Comparing methods with experiment: volume

### Na3Co(CO3)2Cl (Fd-3)
| source | value | notes |
|---|---|---|
| r²SCAN+U | 13.14 Å³/atom | calculated |
| expt. | 13.18 Å³/atom | 123 K, diffraction |

### TlHg3Sb2Br3 (Pbcm)
| source | value | notes |
|---|---|---|
| r²SCAN+rVV10 | 31.88 Å³/atom | calculated |
| expt. | 31.47 Å³/atom | diffraction |

### CsSiB3O7 (Pna21)
| source | value | notes |
|---|---|---|
| DFT (r2SCAN) | 13.52 Å³/atom | calculated |
| expt. | 13.35 Å³/atom | 293 K, diffraction |

### CsC2N7O6 (P-1)
| source | value | notes |
|---|---|---|
| DFT (r2SCAN) | 14.78 Å³/atom | calculated |
| expt. | 14.18 Å³/atom | 100 K, diffraction |

### C8H5NiS3Se2 (P21)
| source | value | notes |
|---|---|---|
| r²SCAN+rVV10 | 14.37 Å³/atom | calculated |
| expt. | 14.97 Å³/atom | 293 K, diffraction |

### Fe2TiO4 (Fd-3m)
| source | value | notes |
|---|---|---|
| DFT (r2SCAN) | 10.78 Å³/atom | calculated |
| DFT-LDA | 10.24 Å³/atom | calculated |
| DFT (PBE) | 11.06 Å³/atom | calculated |
| hybrid DFT (HSE06) | 11.02 Å³/atom | calculated |
| DFT (PBEsol) | 10.59 Å³/atom | calculated |
| expt. | 11.14 Å³/atom | diffraction |

### Zn(HSeO3)2·2H2O (P21/c)
| source | value | notes |
|---|---|---|
| r²SCAN+rVV10 | 10.17 Å³/atom | calculated |
| expt. | 10.73 Å³/atom | diffraction |

### KLi3B4O8 (R-3)
| source | value | notes |
|---|---|---|
| DFT (r2SCAN) | 10.04 Å³/atom | calculated |
| expt. | 10.05 Å³/atom | 296 K, diffraction |

### CaP2O6 (P21/c)
| source | value | notes |
|---|---|---|
| DFT (r2SCAN) | 12.77 Å³/atom | calculated |
| expt. | 12.71 Å³/atom | diffraction |

### C4H8N2S2 (C2/c)
| source | value | notes |
|---|---|---|
| r²SCAN+rVV10 | 9.23 Å³/atom | calculated |
| r²SCAN+D4 | 9.42 Å³/atom | calculated |
| r²SCAN+rVV10+SOC | 9.231 Å³/atom | calculated |
| PET-MAD-S 1.6+D3(BJ) (machine-learned potential) | 9.337 Å³/atom | calculated |
| HSE06+D3 | 9.685 Å³/atom | calculated |
| expt. | 9.57 Å³/atom | 273 K, diffraction |

### PdSn4 (Ccce)
| source | value | notes |
|---|---|---|
| DFT-LDA | 23 Å³/atom | calculated |
| DFT (PBE) | 24.92 Å³/atom | calculated |
| DFT (r2SCAN) | 24.17 Å³/atom | calculated |
| PET-OMat-S (machine-learned potential) | 24.9 Å³/atom | calculated |
| SevenNet-0 (machine-learned potential) | 24.89 Å³/atom | calculated |
| expt. | 23.55 Å³/atom | diffraction |

### BaAuSn3 (I4mm)
| source | value | notes |
|---|---|---|
| DFT (r2SCAN) | 28.6 Å³/atom | calculated |
| DFT (PBEsol) | 27.75 Å³/atom | calculated |
| hybrid DFT (HSE06) | 28.5 Å³/atom | calculated |
| DFT-LDA | 26.93 Å³/atom | calculated |
| DFT (PBE) | 29.4 Å³/atom | calculated |
| expt. | 27.75 Å³/atom | 293 K, diffraction |

### Sr3CuPtO6 (C2/c)
| source | value | notes |
|---|---|---|
| PET-OMat-S (machine-learned potential) | 14.32 Å³/atom | calculated |
| DFT (r2SCAN) | 13.83 Å³/atom | calculated |
| DFT (PBEsol) | 13.58 Å³/atom | calculated |
| expt. | 13.75 Å³/atom | diffraction |
| expt. | 13.80 Å³/atom | 293 K, diffraction |

### CeB4 (P4/mbm)
| source | value | notes |
|---|---|---|
| DFT-LDA | 10.06 Å³/atom | calculated |
| DFT (PBEsol) | 10.27 Å³/atom | calculated |
| DFT (PBE) | 10.49 Å³/atom | calculated |
| DFT (r2SCAN) | 10.5 Å³/atom | calculated |
| hybrid DFT (HSE06) | 10.77 Å³/atom | calculated |
| expt. | 10.62 Å³/atom | diffraction |

### Th2NiB10 (Pbam)
| source | value | notes |
|---|---|---|
| DFT (r2SCAN) | 10.15 Å³/atom | calculated |
| expt. | 10.15 Å³/atom | diffraction |

### Na5CoO2S (P4/mmm)
| source | value | notes |
|---|---|---|
| DFT (PBE) | 19.12 Å³/atom | calculated |
| DFT (r2SCAN) | 18.4 Å³/atom | calculated |
| CHGNet 0.3.0 (machine-learned potential) | 19.02 Å³/atom | calculated |
| MACE-MPA-0 (machine-learned potential) | 19.54 Å³/atom | calculated |
| expt. | 18.92 Å³/atom | diffraction |